Computed values

rock-salt SrTe in Fm-3m, -2.4% biaxial strain in the (111) plane by GW (G0W0@PBE) → computed smallest direct gap 3.356 eV; vs measured: unstrained SrTe (Fm-3m): smallest direct gap 3.6 eV (optical spectroscopy)
BiSbSe3 in Cc, +2% biaxial strain in the (100) plane by r²SCAN → computed smallest direct gap 1.291 eV
Sc2GaN3 in Immm by GW (G0W0@PBE) → computed smallest direct gap 2.763 eV
fluorite-type SrCl2 in Fm-3m, +1% biaxial strain in the (001) plane by r2SCAN+D3(BJ)-ATM → computed smallest direct gap 5.927 eV; vs measured: unstrained SrCl2 (Fm-3m): band gap 7.5 eV (Cl K and L2)
Na2TaNbO6 in P4/mmm, -3% biaxial strain in the (001) plane, other dimensions held by HSE06@PBE → computed smallest direct gap 3.998 eV
ordered Ga0.5Al0.5Sb in P3m1 by B3PW91 → computed smallest direct gap 0.945 eV
ordered Cd0.5Zn0.5Te in P-4m2, -3% biaxial strain in the (001) plane, other dimensions held by HSE06@PBE → computed smallest direct gap 1.669 eV
zinc blende ZnS in F-43m, -0.75% biaxial strain in the (110) plane by HSE06@PBE → computed smallest direct gap 3.408 eV; vs measured: unstrained ZnS (cubic, F-43m): band gap 3.8 eV (single crystal)
lithium gallium oxide in P4/mmm, -1.6% uniaxial strain along [001] by PW91 → computed smallest direct gap 1.894 eV; vs measured: unstrained LiGaO2 (orthorhombic, Pna21): band gap 5.6 eV
CaH2O2, sheet, -3% biaxial strain in its plane by HSE06@PBE → computed smallest direct gap 5.360 eV
titanium orthosilicate in Cmmm, +1% biaxial strain in the (001) plane, other dimensions held by HSE06 → computed smallest direct gap 2.664 eV
ordered Ga0.75Al0.25N in P3m1 by r²SCAN → computed smallest direct gap 2.766 eV; vs measured: Ga0.75Al0.25N (alloy, P63mc): band gap 3.95 eV (film, 106 nm, 300 K, spectroscopic ellipsometry)
ordered Na0.5Li0.5TaO3 in R3 by HSE06@PBE → computed smallest direct gap 5.237 eV
GeSiO4 in Cmmm, +1.12% shear strain between [001] and [100] by GW (G0W0@PBE) → computed smallest direct gap 5.565 eV
GeZnO2 in P3m1 by rev-vdW-DF2 → computed smallest direct gap 0.581 eV
spinel Y2CdS4 in Fd-3m by r²SCAN → computed smallest direct gap 1.576 eV